Computed values

1. monoclinic ClKO₃: PBE0@PBE calculated direct gap E_g,dir 8.007 eV [experimental value: band gap 8.0 eV (reflection and photoemission yield spectra)]
2. IO₃ (space group P1̄), free-standing 2D crystal, 1 ML: PBE0@PBE calculated direct gap E_g,dir 4.157 eV
3. tungsten molybdenum oxide (WMoO₆) (space group Amm2), free-standing 2D crystal, 1 ML: DFT (PBE) (remark: doubtful: the gap is so narrow that the bands may be crossed or inverted) calculated direct gap E_g,dir 0.903 eV
4. magnesium cadmium zinc sulfide (MgCdZn₂S₄) (space group P3m1): DFT (r2SCAN) calculated direct gap E_g,dir 2.255 eV